{"compound": "Al5InN6", "space_group": "P3m1", "method": "HSE06+D3(BJ)", "computed largest eigenvalue gap in the neighborhood of the Fermi level [eV]": 2.632, "computed energy gap between occupied and unoccupied states [eV]": 2.632}
{"compound": "Ti2S3Se", "space_group": "P3m1", "system": "neutral missing S atom (site 3 of 3), supercell of 24 atoms", "method": "DFT-r2SCAN", "remark": "doubtful", "average DOS within approximately ±0.4 eV of the Fermi level [states/eV per atom]": 0.423}
{"compound": "InCl (indium(I) chloride)", "space_group": "Cmcm", "system": "(001)-oriented surface, 11.2 Å thick", "method": "HSE06@PBE", "computed smallest direct gap [eV]": 2.492}
{"compound": "Sr2CuO3", "space_group": "Immm", "system": "(010) surface, 7.8 Å film", "method": "PET-OMat-S (machine-learned potential)", "surface energy γ [J/m2]": 0.90}
{"compound": "TaGaCaSrO6", "space_group": "I-4", "method": "SevenNet-0 (machine-learned potential)", "remark": "doubtful: the cell and its end members may not have kept one structure", "enthalpy of mixing ΔH_mix from the I4/m end members Sr2GaTaO6 and Ca2GaTaO6 [meV per atom]": 4.749}
{"compound": "ZnMgSe2", "system": "(11-20) slab, thickness ≈ 8 Å, indexed as {110} in the underlying cubic cell, O substituted for the outermost Se", "method": "PBE+D3", "ionization energy [eV]": 5.42}
{"compound": "Pb5S3SeTe", "space_group": "R3m", "system": "(11-20)-oriented surface, 8.6 Å thick", "method": "HSEsol", "computed E_gap [eV]": 1.67}
{"compound": "Ta2ScLaO8", "space_group": "I-4", "method": "MACE-MPA-0 (machine-learned potential)", "volume [Å³ per atom]": 12.9}
{"compound": "rock salt manganese(II) oxide", "system": "(001)-oriented surface, 6.7 Å thick", "method": "DFT (LDA)", "remark": "not the ground state; doubtful: it includes the strain energy of another functional's geometry", "surface energy γ [J/m2]": 1.07}
{"compound": "face-centered cubic ruthenium", "system": "(001)-oriented surface, 16.9 Å thick", "method": "DFT-PBE", "remark": "doubtful: it includes the strain energy of another functional's geometry", "surface energy γ [J/m2]": 2.96}
{"compound": "Mg2SnZn3S3Se3", "space_group": "P31m", "method": "DFT-PBE", "density ρ [g/cc]": 3.898, "mean nearest-neighbour distance [angstrom]": 2.477, "lattice parameter a [angstrom]": 6.963, "lattice parameter c [angstrom]": 7.066, "average distance d_avg from Mg to the 4 nearest atoms [angstrom]": 2.542, "average distance d_avg from Sn to the 4 nearest atoms [angstrom]": 2.830}
{"compound": "ZnSnO3", "space_group": "R32", "system": "neutral Sn vacancy, 40-atom cell", "method": "DFT-r2SCAN", "average outward relaxation of the first-neighbor shell around the defect [angstrom]": 0.170, "largest displacement magnitude among host-lattice atoms [angstrom]": 0.296}
{"compound": "TiSe", "space_group": "Pnma", "method": "DFT (LDA)", "remark": "doubtful: it includes the strain energy of another functional's geometry", "E_form [eV/atom]": -1.25, "observed": "TiSe (phase not stated): formation enthalpy -222 kJ/mol (298.15 K, provisional value, uncertainty 42 kJ/mol, phase homogeneity range uncertain, calorimetry)"}
{"compound": "W2GeSi3", "space_group": "Amm2", "system": "(010)-oriented surface, 9.2 Å thick", "method": "DFT-PBE", "surface energy γ [J/m2]": 2.06}
{"compound": "Zn2CaSb2", "space_group": "P-3m1", "method": "MACE-MPA-0 (machine-learned potential)", "volume [Å³ per atom]": 26.3, "observed": "volume 25.50 Å³/atom (diffraction)"}
{"compound": "zinc blende aluminum arsenide", "space_group": "F-43m", "method": "DFT-r2SCAN", "volume [Å³ per atom]": 22.9, "observed": "volume 22.67 Å³/atom (diffraction)"}